Computed values

Compound & Symmetry & Method & Remark & Result & experiment \\
\hline
perovskite KZnF3 & Pm-3m & r2SCAN+D4 & - & lattice constant a 4.038 Å & a = 4.055 Å (cubic perovskite, X-ray diffraction) \\
Heusler AlZrPd2 & - & BEEF-vdW & - & lattice constant a 6.488 Å & a = 6.394 Å (polycrystal, powder X-ray diffraction) \\
russellite BWO & - & r2SCAN & - & lattice constant a 5.480 Å; lattice constant b 16.569 Å; lattice constant c 5.500 Å & a = 5.441, b = 16.44, c = 5.47 Å (298 K, powder XRD, on the paper's own axes) \\
pyrochlore Ta2Sn2O7 & - & PBE0 & - & lattice constant a 10.625 Å & a = 10.47 Å (diffraction) \\
A15 IrNb3 & - & r2SCAN & - & lattice constant a 5.149 Å & a = 5.133 Å (A15) \\
CrBr3 & R-3 & optB88-vdW & - & lattice constant a 6.362 Å; lattice constant c 18.302 Å & a = 6.308 Å (BiI3 type) \\
Cs2Ag2TiS4 & P42/mcm & rev-vdW-DF2 & - & lattice constant a 6.004 Å; lattice constant c 13.623 Å & a = 6.024, c = 13.566 Å (153 K, X-ray diffraction) \\
neodymium hexaboride & Pm-3m & SCAN & - & lattice constant a 4.118 Å & a = 4.12 Å (CaB6 type (D2_1)) \\
Al2NiY & Cmcm & LAK & - & lattice constant a 4.069 Å; lattice constant b 10.397 Å; lattice constant c 6.865 Å & - \\
Heusler MnCo2Ge & - & AM05 & - & lattice constant a 5.645 Å & a = 5.744 Å (Cu2MnAl type) \\
orthorhombic cesium lead tribromide & - & SCAN & - & lattice constant a 8.423 Å; lattice constant b 11.766 Å; lattice constant c 8.076 Å & a = 5.874 Å (perovskite, on the paper's own axes) \\
wolframite-type manganese molybdate & P2/c & HSE06+D3 & D3 may have made this false & lattice constant a 4.766 Å; lattice constant b 5.712 Å; lattice constant c 4.905 Å; cell angle β 90.60 degrees & - \\
hcp rhenium & P6_3/mmc & r2SCAN+D3 & - & lattice constant a 2.750 Å; lattice constant c 4.449 Å & a = 2.76, c = 4.46 Å (hcp, 298 K) \\
Mo2S3 & P21/m & PBE & - & lattice constant a 6.164 Å; lattice constant b 3.206 Å; lattice constant c 8.677 Å; cell angle β 102.82 degrees & - \\
cubic barium yttrium tantalate & - & r2SCAN+D4 & - & lattice constant a 8.444 Å & a = 8.42 Å (laboratory powder X-ray diffraction) \\
RbYTe2O6 & Pnma & r2SCANh & - & lattice constant a 13.815 Å; lattice constant b 6.047 Å; lattice constant c 8.668 Å & a = 13.728, b = 6.041, c = 8.632 Å (298 K, diffraction, on the paper's own axes) \\